{"formula": "OsTe2", "sg": "Pa-3", "xc": "optB86b-vdW", "lattice constant a [Å]": 6.447, "measured": "a = 6.38 Å (C2 (pyrite type), diffraction)"}
{"formula": "tetragonal Rh2VSn", "sg": "I4/mmm", "xc": "HSE06+D3", "lattice constant a [Å]": 4.123, "lattice constant c [Å]": 6.859, "measured": "a = 4.062, c = 7.291 Å (tetragonally distorted Heusler)"}
{"formula": "Tl3TaS4", "sg": "I-43m", "xc": "r²SCAN+rVV10", "formation energy [eV per atom]": -0.79}
{"formula": "foordite (SnNb2O6)", "xc": "vdW-DF2", "volume [Å³ per atom]": 14.1, "measured": "volume 12.87 Å³/atom (diffraction)"}
{"formula": "orthorhombic CsPbBr3", "sg": "Pnma", "xc": "HSE06+D3", "bulk modulus [GPa]": 19, "measured": "bulk modulus 15 GPa (orange 3D perovskite, single crystal, high-pressure single-crystal XRD)"}
{"formula": "Pd2MnSn", "sg": "Fm-3m", "xc": "PBEsol", "net magnetic moment [μB per atom]": 1.03, "measured": "saturation moment per atom 1.058 μB (saturation magnetisation)"}
{"formula": "B3 BeS", "case": "r2SCAN-optimized structure", "xc": "HSE06", "calculated least direct gap [eV]": 6.79}
{"formula": "orthorhombic LaPt", "sg": "Cmcm", "xc": "MS2", "formation energy [eV per atom]": -1.08, "measured": "formation enthalpy -199 kJ/mol (298 K, high temperature calorimetry)"}
{"formula": "orthorhombic Ba3P3O10Cl", "sg": "Pca21", "xc": "RPBE", "volume [Å³ per atom]": 18.3, "measured": "volume 16.64 Å³/atom (293 K, diffraction)"}
{"formula": "monoclinic WO2", "xc": "HSEsol", "volume [Å³ per atom]": 10.8, "measured": "volume 11.09 Å³/atom (diffraction)"}
{"formula": "Ti3GeC2", "sg": "P63/mmc", "xc": "LDA", "bulk modulus [GPa]": 201, "measured": "bulk modulus 169 GPa (sound velocities)"}
{"formula": "α-Cr", "xc": "revPBE", "remark": "in its own antiferromagnetic order", "net magnetic moment [μB per atom]": 0.00}